Cu2SnCl6 (R3), -1.5% biaxial strain in the (0001) plane; rVV10 (remark: without LO-TO splitting); highest zone-center phonon: 279 cm⁻¹
Mg2Pd2Al (Immm); PBEsol (remark: without LO-TO splitting); highest zone-center phonon: 375 cm⁻¹
CuHg2InTe4 (Cm), +1.2% biaxial strain in the (010) plane; PBEsol (remark: without LO-TO splitting); highest zone-center phonon: 167 cm⁻¹
MoB3 (R-3m), +2.4% biaxial strain in the (0001) plane, other dimensions held; HSE06 (remark: without LO-TO splitting); highest zone-center phonon: 881 cm⁻¹
Mo2NiAl3 (R-3m); HSE06 (remark: without LO-TO splitting); highest zone-center phonon: 590 cm⁻¹
LaScIn2O6 (R-3), +0.8% uniaxial strain along [11-20]; PBEsol (remark: without LO-TO splitting); highest zone-center phonon: 579 cm⁻¹
Sc2ZnGeO6 (R3), +5.4% shear strain between [11-20] and [1-100]; PBEsol (remark: without LO-TO splitting); highest zone-center phonon: 652 cm⁻¹
LaZnSi (I41md); MACE-MPA-0 (machine-learned potential) (remark: without LO-TO splitting); highest zone-center phonon: 296 cm⁻¹
K4Cu4SeS3 (Imm2), -1.2% biaxial strain in the (010) plane; PBEsol (remark: without LO-TO splitting); highest zone-center phonon: 346 cm⁻¹
Ba2TlNbO6 (Fm-3m); PBEsol (remark: without LO-TO splitting); highest zone-center phonon: 784 cm⁻¹
Mg2SiO4 (Fd-3m), -1.5% uniaxial strain along [111]; PBEsol (remark: without LO-TO splitting); highest zone-center phonon: 822 cm⁻¹; vs lab value: unstrained Mg2SiO4 (Fd-3m): highest zone-centre phonon 834 cm⁻¹ (Raman)
Ti2AgNiAl2 (P-6m2); SevenNet-l3i5 (machine-learned potential) (remark: without LO-TO splitting); highest zone-center phonon: 313 cm⁻¹